Simulation summary

According to DFT (LDA), a nanosheet of ordered GeTe0.75Se0.25 has an electron affinity of 3.65 eV.

According to DFT (PBEsol), a thin (001)-oriented layer of lithium iodide (thickness ≈ 15 Å, Na substituted for the outermost Li) has an electron affinity of 1.54 eV.

According to PBE0@PBE, a nanosheet of ordered In0.5Ga0.5Se (space group Cm, monoclinic) (1-layer) (remark: doubtful) has an electron affinity of 3.61 eV.

At the HSE06@PBE level, a nanosheet of orthorhombic germanium monosulfide (space group Pnma, orthorhombic) (3 ML) shows an electron affinity of 3.28 eV. When GeS (Pnma) is measured, the electron affinity is 4.11 eV (photoemission ionisation energy minus band gap).

At the HSE06@PBE level, a (001) film of SrTe (about 13 Å thick) shows an electron affinity of 2.32 eV.

At the MS2 level, the (11-20) ordered Mg2Si0.5Ge0.5 surface (space group R-3m, rhombohedral) (9.0 Å thick layer) shows an electron affinity of 3.17 eV.

According to DFT (LDA), a nanosheet of boron phosphide (space group P63/mmc, hexagonal) (2 ML) has an electron affinity of 5.09 eV.

At the DFT (PBE) level, the (001) monoclinic zirconia surface (5.3 Å thick layer) (remark: doubtful: a label or description may not fit the structure that was computed) shows an electron affinity of 3.10 eV. Experimentally, ZrO2 (phase not stated) has an electron affinity of 2.5 eV.

According to PBE0@PBE, the (101) surface of Ca4SiGe (space group P4/mmm) (4.1 Å film) has an electron affinity of 1.74 eV.

At the HSE06@PBE level, a nanosheet of γ-gallium selenide (3 ML) (remark: doubtful) shows an electron affinity of 3.76 eV. As measured, GaSe (phase not stated) has an electron affinity of 3.35 eV.

At the DFT (LDA) level, the (11-20) YScIn2N4 surface (space group R-3m, rhombohedral) (6.7 Å thick layer) shows an electron affinity of 4.11 eV.

At the hybrid DFT (HSE06) level, I substituting for Se (site 1 of 3) in a sheet of Sb2Se3 (8.33% I) (remark: doubtful) shows an electron affinity of 4.02 eV.

At the rev-vdW-DF2 level, a nanosheet of Bi2SbGaTe6 (space group Cm, monoclinic) (2 ML) (remark: doubtful) shows an electron affinity of 4.98 eV.

At the DFT (PBE) level, the (11-20) silver indium telluride surface (space group R3m, rhombohedral) (4.7 Å thick layer) shows an electron affinity of 3.90 eV.

At the WC level, the (100) rutile titanium dioxide surface (13.9 Å thick layer) shows an electron affinity of 5.35 eV. As measured, TiO2 (rutile, P42/mnm) has an electron affinity of 3.9 eV (approximate).

According to PBE+D3(BJ), a sheet of Bi2Te3 (space group R-3m) (1 layer) has an electron affinity of 4.29 eV. Experimentally, Bi2Te3 (R-3m) has an electron affinity of 5.2 eV.